DFT results

antifluorite dimagnesium carbide, -2.4% [001] uniaxial strain
functional: r2SCAN+D4
volume: 13 Å³/atom

orthorhombic ordered Zr0.75Ti0.25N (space group Pmmm)
functional: DFT-PBEsol
density of states within about 0.2 eV of the Fermi level: 0.377 states/eV per atom

GaAl2B3N6 (space group Cm)
functional: DFT-PBEsol
lattice constant a: 10.57 Å
lattice constant b: 2.828 Å
lattice constant c: 6.834 Å
density: 4.043 g/cm³
mean distance to the nearest neighbour: 1.667 Å
β of the conventional cell: 105.1 °

PtFe3 (space group R-3m)
functional: WC
density of states within about 0.2 eV of the Fermi level: 0.936 states/eV per atom
mean Fermi velocity: 3.021 10⁵ m/s
spin polarisation near the Fermi level: -45.14 %
largest spin moment on one atom: 2.738 μB
measured: PtFe3 (Pm-3m): ordered moment = 2.7 μB (for Fe)

trigonal ordered Cd0.5Zn0.5S (space group P3m1), +3% [11-20] uniaxial strain
functional: DFT-PBE
mean electron effective mass: 0.14 m_e

tetragonal Cs4NaLiSb2Cl12 (space group I4/mmm), -1% [001] uniaxial strain
functional: DFT-PBEsol
lattice constant a: 10.66 Å
lattice constant c: 10.47 Å
density: 3.435 g/cm³
mean distance to the nearest neighbour: 2.812 Å
shortest distance from Cs to its first shell of neighbours: 3.736 Å
longest distance from Cs to its first shell of neighbours: 3.773 Å

Li2VSe2 (space group P-4m2), +6.75% shear strain between [001] and [100]
functional: DFT-HSE06
largest spin moment on one atom: 2.605 μB

3R-copper indium oxide, ε_biax = +2.25% in the (11-20) plane, all other strains zero
functional: PET-OMAD-S (machine-learned potential)
lowest optical phonon at the zone centre (negative if imaginary): 117.9 cm⁻¹

trigonal GeSSe (space group P3m1)
functional: r2SCAN+rVV10
lowest optical phonon at the zone centre (negative if imaginary): 20.86 cm⁻¹

tetragonal MgAlCH (space group P4/mmm), -0.75% [110] uniaxial strain
functional: DFT-PBE
calculated band gap: 0.0 eV

tetragonal ordered Cd0.2Mg0.8O (space group I-4m2), ε_biax = -2.4% in the (001) plane, all other strains zero
functional: DFT-PBEsol
remark: without LO-TO splitting
highest zone-center phonon frequency: 682 cm-1

GaAl4P4As (space group R3m), at 4 GPa
functional: DFT-PBEsol
remark: without LO-TO splitting
highest zone-center phonon frequency: 487 cm-1

cubic Cs2TaNbO6 (space group Fm-3m)
functional: DFT-PBEsol
remark: doubtful
hole mass (harmonic mean over directions): 0.570 m_e

monoclinic Bi2Sb2Se3Te3 (space group Cm), (001)-plane biaxial strain: -1.5%
functional: PBE+D3(BJ)
volume: 29 Å³/atom

rhombohedral CoAg (space group R-3m)
functional: DFT-PBE
net magnetic moment: 0.9 μB/atom

Sb2Se2Te, sheet, +0.75% biaxial strain in its plane
functional: HSE06+D3(BJ)
remark: doubtful: the step to a band edge, which was taken from another method's bands, may not hold here
calculated band gap: 1.0 eV

tetragonal SiGe5 (space group I-4m2), P = 3 GPa
functional: DFT (LDA)
volume: 21 Å³/atom

tetragonal LiPbAs (space group P4_2/mmc)
functional: DFT-PBEsol
bulk modulus: 36 GPa

rhombohedral ScAlIn2O6 (space group R3), -4.5% [0001] uniaxial strain
functional: DFT-PBE
calculated band gap: 2.6 eV

rhombohedral nickel bromide (NiBr2) (space group R-3m), (0001)-plane biaxial strain: +1.6%
functional: r2SCAN+rVV10
largest spin moment on one atom: 1.513 μB
energy relative to the unstrained cell: 3.911 meV/atom
mean in-plane stress, positive in tension: 1.708 GPa
measured: unstrained NiBr2 (R-3m): ordered moment = 2 μB (for Ni)

PbSrRu2O6 (space group Amm2), on the lattice of BaSrRu2O6
functional: DFT-PBEsol
density of states within about 0.2 eV of the Fermi level: 0.638 states/eV per atom

rhombohedral lead metaniobate (PbNb2O6) (space group R3), ε_biax = +1.5% in the (0001) plane, all other strains zero
functional: DFT-PBEsol
mean distance to the nearest neighbour: 1.975 Å
shortest distance from Pb to its first shell of neighbours: 2.300 Å
longest distance from Pb to its first shell of neighbours: 3.016 Å

MnP-type NiSi (space group Pnma)
functional: DFT-PBEsol
lattice constant a: 5.135 Å
lattice constant b: 3.317 Å
lattice constant c: 5.547 Å
density: 6.100 g/cm³
mean distance to the nearest neighbour: 2.265 Å
measured: a = 5.173, b = 3.338, c = 5.605 Å (diffraction, on the paper's own axes), density = 5.92 g/cm³

hexagonal tungsten mononitride (WN) (space group P-6m2), keeping the TaN lattice
functional: DFT (LDA)
density of states within about 0.2 eV of the Fermi level: 0.506 states/eV per atom
mean Fermi velocity: 7.003 10⁵ m/s